First-principles data

[r2SCAN] monoclinic Ba2Sb2O5 (P21/c, no. 14): ρ_calc = 6.122 g/cm^3, mean distance to the closest neighbouring atom = 2.120 Å, lattice constant a = 7.212 Å, b = 7.577 Å, c-axis lattice parameter = 5.965 Å, cell angle beta (conventional cell) = 95.47 °
[r2SCAN] tetragonal CuAg2SbSe4 (I-42m, no. 121): formation enthalpy = -0.2 eV/atom
[optB86b-vdW] BaZrF6 (Cmme), +3% biaxial strain in the (001) plane, other dimensions held: calculated energy gap = 6.5 eV
[MS2] tetragonal AgTaZr (P4/nmm, no. 129): formation enthalpy = -0.1 eV/atom
[PET-MAD-S 1.6 (machine-learned potential)] tetragonal BaNaSF (P4/nmm, no. 129): shear modulus (VRH average) = 23.13 GPa, Hill Young's modulus EH = 58.66 GPa, elastic tensor component C11 = 88.52 GPa, elastic tensor component C12 = 15.20 GPa, elastic tensor component C13 = 27.17 GPa, elastic tensor component C33 = 64.48 GPa
[TASK] cubic Cs2SiCl6 (Fm-3m, no. 225) (remark: doubtful): directional harmonic mean hole mass ⟨1/mh*⟩⁻¹ = 2.724 m_e
[PBEsol+U] cubic VGaO4 (F-43m, no. 216), fixed AlVO4 cell (remark: without LO-TO splitting): highest optical phonon frequency at Γ = 1094 cm^-1
[r2SCAN] HgCd3S2Se2 (R3m): average volume per atom = 22 Å^3/atom
[PBEsol+D3] zinc-blende CdS (F-43m), +4.5% shear strain between [110] and [001]: calculated lowest direct bandgap = 0.801 eV; vs expt.: unstrained CdS (sphalerite, F-43m): band gap 2.4 eV
[PET-OMAD-S+D3(BJ) (machine-learned potential)] C40 CrSi2 (P6222, no. 180): isotropic average of the lattice thermal conductivity tensor at 300 K = 30.10 W/m·K, 300 K lattice thermal conductivity (LTC) transverse to the c axis = 28.42 W/m·K, c-axis phonon thermal conductivity κph at T = 300 K = 33.47 W/m·K, direction-averaged lattice contribution to the thermal conductivity at 300 K with every element isotopically pure = 31.63 W/m·K; vs expt.: thermal conductivity 10.6 W/(m K) (293 K), thermal conductivity 10.5 W/(m K) (single crystal, in the basal plane, 300 K, less the electrons' part), thermal conductivity 14.5 W/(m K) (single crystal, along c, 300 K, less the electrons' part)
[r2SCAN] trigonal Ga4P3As (P3m1, no. 156), (11-20)-plane biaxial strain: +1%: average volume per atom = 21 Å^3/atom
[r2SCAN+SOC] Cd5ZnSe2Te4 (P3m1): calculated energy gap = 0.5 eV